Within PBEsol, V2Te3 [P-31c] is found to have a mean atomic volume of 23.0 Å^3/atom.

AuSn2Sb2 [Aea2] (+2% biaxial strain in the (001) plane, other dimensions held) was studied in optB88-vdW (remark: doubtful), where its mean density of states in a window of roughly ±0.2 eV centred on E_F equals 0.496 states/eV per atom.

Within LDA, tetragonal Sc4CuAgAl2 [P4/mmm, tetragonal] ((001) in-plane biaxial strain of +1%) is found to have a strain component in the direction normal to (001) of -1.402 %.

hexagonal TiMoN2 [P-6m2, hexagonal] (+1.5% uniaxial strain parallel to [0001]) was studied in PBE, where its mean transverse strain ε_trans equals -0.392 %.

In3Al3P3Sb2As [Amm2] was studied in PBE, where its mean atomic volume equals 26.7 Å^3/atom.

Within HSE06@PBE, Ge2SeTe [Cm] (+1.5% uniaxial strain along [010]) is found to have a computed band gap E_g of 0.61 eV.

rock-salt GeC [Fm-3m] (+3% biaxial strain in the (001) plane, other dimensions held) was studied in PBEsol (remark: without LO-TO splitting), where its highest optical phonon frequency at Γ equals 261 1/cm.

Within PBEsol, orthorhombic HfZr2SiO8 [Amm2, orthorhombic] is found to have a mean atomic volume of 10.6 Å^3/atom.

CoPd [P3m1] (no spin) was studied in WC, where its mean density of states in a window of roughly ±0.2 eV centred on E_F equals 2.792 states/eV per atom.

Within LDA, rhombohedral Cd2GeSiO6 [R3, rhombohedral] is found to have a m_e* of 0.25 m_0.

Within PBEsol, trigonal Mg2Zn4S3Te3 [P3m1, trigonal] is found to have a mean atomic volume of 24.8 Å^3/atom.

monoclinic W3MoSe2Te6 [Pm, monoclinic] was studied in r²SCAN+D3(BJ), where its mean atomic volume equals 24.5 Å^3/atom.

W4SSe7 [P3m1] (-2% uniaxial strain along [11-20]) was studied in LDA (remark: doubtful), where its m_e* equals 0.46 m_0.

orthorhombic Co3Au3Sn2 [Amm2, orthorhombic] (-3% uniaxial strain parallel to [100]) was studied in MACE-MPA-0 (machine-learned potential), where its mean atomic volume equals 17.2 Å^3/atom.

Within LDA, gray tin (tin) is found to have a mean atomic volume of 34.0 Å^3/atom. Experiment gives Sn (Fd-3m) a volume of 34.19 Å³/atom (diffraction).

Within PBEsol, monoclinic SiO2 (silica) [C2/c, monoclinic] is found to have a lowest q = 0 optical phonon frequency ν_opt (minus sign if imaginary) of 62.16 1/cm, an orientationally averaged electronic relative permittivity ε_r,∞ of 2.229 and a directionally averaged long-wavelength refractive index of 1.493. As measured, SiO2 (amorphous) has a refractive index of 1.46 (infrared). As measured, SiO2 (α-quartz, P3121) has an electronic permittivity of 2.4.

trigonal selenium ((0001)-plane biaxial strain: +3%, cell clamped out of plane) was studied in rVV10 (remark: without LO-TO splitting), where its highest optical phonon frequency at Γ equals 199 1/cm. As measured, unstrained Se (trigonal, P3121) has a highest zone-centre phonon of 237 cm⁻¹ (A1 mode, Raman scattering).

rhombohedral VWCP [R3m, rhombohedral] was studied in PBE, where its mean atomic volume equals 12.2 Å^3/atom.

cubic CuRh2O4 was studied in r2SCAN, where its mean density of states in a window of roughly ±0.4 eV centred on E_F equals 0.567 states/eV per atom, its spin polarisation of the electronic states near the Fermi level equals -56.98 % and its largest local spin magnetic moment μ_spin equals 0.374 Bohr magnetons. In experiments on CuRh2O4 (tetragonally distorted spinel, I41/amd), the ordered moment is 0.56 μB (powder, for Cu, 4 K, neutron scattering).

Within vdW-DF-C09, orthorhombic NiCu [Cmmm, orthorhombic] (remark: doubtful) is found to have a mean density of states in a window of roughly ±0.2 eV centred on E_F of 0.876 states/eV per atom.

Within SevenNet-0 (machine-learned potential), tetragonal K3BiNb2O9 [P4mm, tetragonal] is found to have an E_f of -2.01 eV per atom.

Within PBE+U, LiMn2N2F2 [Cm] (remark: not the ground state) is found to have a net magnetic moment μ of 1.00 μB/atom.

hexagonal TiReS4 [P-6m2, hexagonal] (at p = 4 GPa) was studied in LDA (VWN), where its computed band gap E_g equals 0.00 eV.

monoclinic AuSbBr4 [P2/m, monoclinic] (at p = 1 GPa) was studied in LDA, where its mean atomic volume equals 27.9 Å^3/atom.

monoclinic Ru2PS2Br [P21, monoclinic] ((001) in-plane biaxial strain of +1.5%) was studied in PET-MAD-S 1.6 (machine-learned potential), where its elastic strain energy equals 7.999 meV/atom and its ⟨σ_∥⟩ (tension positive) equals 4.983 GPa.

Within HSE06@PBE, an atomically thin sheet of CdBiO2Cl is found to have an ionization energy of 7.71 eV.

Pb2TeS [P4/mmm] was studied in SCAN (remark: without LO-TO splitting), where its highest optical phonon frequency at Γ equals 90 1/cm.

Within PET-OMat-S (machine-learned potential), trigonal WTeMoO9 [P-3m1, trigonal] (P-3m1-ordered, unlike-pair fraction 0%) is found to have a mean atomic volume of 14.0 Å^3/atom.

WMo [R3] (-0.5% uniaxial strain along [1-100]) was studied in PBE, where its mean density of states in a window of roughly ±0.2 eV centred on E_F equals 0.423 states/eV per atom, its elastic strain energy equals 0.427 meV/atom and its σ (uniaxial, tension positive) equals -1.363 GPa.

Within PBEsol, Mg3Cu2O5 [I4/mmm] is found to have an E_f of -1.87 eV per atom.

Within rigid-ion Morse (force field), tetragonal Ba2ZrSnO6 [P4/mmm, tetragonal] (+1% uniaxial strain parallel to [110]) is found to have an elastic strain energy of 1.155 meV/atom and a σ (uniaxial, tension positive) of 2.529 GPa.

α-cesium lead bromide was studied in GW (G0W0 from PBE), where its computed minimum direct band gap equals 2.540 eV.